Simulation summary

With PBEsol, we obtain for NbRuIrCo (space group Pmmm) a V/N of 13.5 A^3/atom.
Calculations on rock-salt InN (space group Fm-3m, cubic) (starting from the Pmmn structure) with PBE+D3 (remark: doubtful: it includes the strain energy of another functional's geometry) yield a ΔHf of 0.24 eV/atom. In the lab, InN (wurtzite, P63mc) shows a formation enthalpy of -4.6 kcal/mol (298 K).
With r2SCAN, we obtain for tetragonal PbCaHf2O6 (space group I-42m, tetragonal) a harmonic mean of the directional hole effective masses of 1.313 mₑ.
With revPBE, we obtain for SnAlS2F (space group P4/mmm) a computed electronic band gap of 0.00 eV.
With PET-OMat-S (machine-learned potential), we obtain for monoclinic ordered NiGe0.25Si0.75 (space group Pm, monoclinic) a V/N of 12.5 A^3/atom.
Calculations on rhombohedral Y2O3 (space group R-3c, rhombohedral) with r2SCAN+rVV10 yield a ΔHf of -3.94 eV/atom. When Y2O3 (cubic, Ia-3) is measured, the formation enthalpy is -455.4 kcal/mol (298 K).
With r2SCAN, we obtain for BaSr2Ti3O9 (space group P4/mmm) (-1.6% biaxial strain in the (001) plane) a cell parameter a of 3.879 Å, a unit-cell edge length c of 11.95 Å, a D_calc of 5.542 g/cm3, a mean nearest-neighbour (NN) spacing of 2.110 Å, a min. O–1NN distance of 1.939 Å and a longest O–neighbour distance in the first coordination sphere of 2.047 Å.
With PBE, we obtain for monoclinic In4AlGa3N7P (space group Pm, monoclinic) a V/N of 14.6 A^3/atom.
With LDA, we obtain for monoclinic ordered GeS0.5Se0.25Te0.25 (space group Pm, monoclinic) (biaxially strained by -1% in the (001) plane) a strain energy of 1.720 meV/atom and a half-trace of the in-plane stress tensor (compression negative) of -1.163 GPa.
Calculations on hexagonal InGaO3 (space group P63/mmc, hexagonal) with PBE yield a ΔHf of -1.71 eV/atom.
With PBE, we obtain for PtPdAuIn (space group Pmm2) (-0.5% biaxial strain in the (001) plane) a computed electronic band gap of 0.00 eV.
Calculations on Mn3Ni9Ga4 (space group P4/mmm) (+1.6% biaxial strain in the (001) plane, other dimensions held) with PBE yield a computed electronic band gap of 0.00 eV.
With GW (G0W0@PBE), we obtain for rutile HfO2 a computed minimum direct band gap of 5.411 eV. In the lab, HfO2 (phase not stated) shows a smallest direct gap of 5.9 eV.
Calculations on 33R-SiC (space group R3m, rhombohedral) (ε = -3% along [1-100], all other strain components zero) with GFN1-xTB (tight binding) yield a harmonic mean of the directional hole effective masses of 1.036 mₑ. In the lab, unstrained SiC (phase not stated) shows a hole mass of 1 m_e (mean value).
Calculations on hexagonal Mg2Ni (space group P6222, hexagonal) (biaxially strained by +1.2% in the (10-10) plane) with EAM (force field) yield a strain energy of 1.278 meV/atom and a half-trace of the in-plane stress tensor (compression negative) of 0.868 GPa.
With HSE06@PBE, we obtain for cubic RuSi (space group F-43m, cubic) a computed minimum direct band gap of 0.401 eV. Experimentally, RuSi (P213) has a band gap of 0.31 eV (activated resistivity).
Calculations on hexagonal Nb6AlSiC4 (space group P-6m2, hexagonal) (sheared by +1.5% between the [11-20] and [1-100] axes) with PBEsol yield a computed electronic band gap of 0.00 eV.
With MS2, we obtain for orthorhombic ordered Sn0.5Ge0.5O (space group Cmc21, orthorhombic) a harmonic mean of the directional hole effective masses of 0.948 mₑ.
With r2SCAN, we obtain for rhombohedral ordered Cr2S1.5Se1.5 (space group R3, rhombohedral) a harmonic mean of the directional hole effective masses of 0.379 mₑ and a largest single-site spin moment (m_max) of 2.982 μB.
Calculations on rhombohedral ordered Sr0.5Ca0.5O (space group R-3m, rhombohedral) (uniaxial strain ε = -2.4% along [0001]) with PBE yield an effective mass of electrons of 0.55 mₑ.
With r2SCAN+rVV10, we obtain for monoclinic H4MnO2Br2 (space group C2/m, monoclinic) (ε = +3% along [010], all other strain components zero) (remark: not the ground state) a magnetic moment of 0.56 μB/atom.
Calculations on monoclinic ordered GaP0.875Sb0.125 (space group Cm, monoclinic) (uniaxial strain ε = +1.5% along [010]) with GFN1-xTB (tight binding) yield a V/N of 23.4 A^3/atom.
With PBE, we obtain for zinc-blende ZnSe (space group F-43m, cubic) (uniaxial strain ε = -1% along [111]) a V/N of 24.2 A^3/atom. In the lab, unstrained ZnSe (F-43m) shows a volume of 22.55 Å³/atom (diffraction).
Calculations on LaBi2AlO6 (space group Pmn21) with r2SCAN yield a ΔHf of -2.26 eV/atom.
With LDA, we obtain for orthorhombic InB2N3 (space group Amm2, orthorhombic) a computed electronic band gap of 0.25 eV.
Calculations on Co2CuPtAl4 (space group P1) (+1.6% uniaxial strain along [001]) with LAK yield a N(E) within ~0.2 eV of EF of 0.620 states/eV per atom.
With PBEsol, we obtain for trigonal Zn6S5Se (space group P3m1, trigonal) a static k value of 9.2.
With PBEsol, we obtain for rhombohedral CdSiO3 (space group R32, rhombohedral) a V/N of 10.2 A^3/atom. In experiments on CdSiO3 (P21/c), the volume is 12.62 Å³/atom (293 K, diffraction).
Calculations on cubic BaTiO3 (space group Pm-3m, cubic) (biaxially strained by -1.2% in the (001) plane) with B3LYP yield a computed electronic band gap of 3.32 eV. Experiment gives unstrained BaTiO3 (Pm-3m) a band gap of 3.41 eV (thermal gap from high-temperature equilibrium conductivity (above 600 C), conductivity minimum vs PO2).
With PBEsol, we obtain for tetragonal Li2Ag3 (space group I4/mmm, tetragonal) ((001)-plane biaxial strain: +2.4%, cell clamped out of plane) a strain energy of 5.406 meV/atom and a half-trace of the in-plane stress tensor (compression negative) of 2.448 GPa.
Calculations on tetragonal ordered Ba0.5Ca0.5ZrO3 (space group P4/mmm, tetragonal) (lattice fixed to that of SrCaZr2O6) with LDA (remark: doubtful) yield a harmonic mean of the directional hole effective masses of 1.198 mₑ.
With r2SCAN+rVV10, we obtain for Mg2CdZnO4 (space group P4/mmm) a V/N of 10.5 A^3/atom.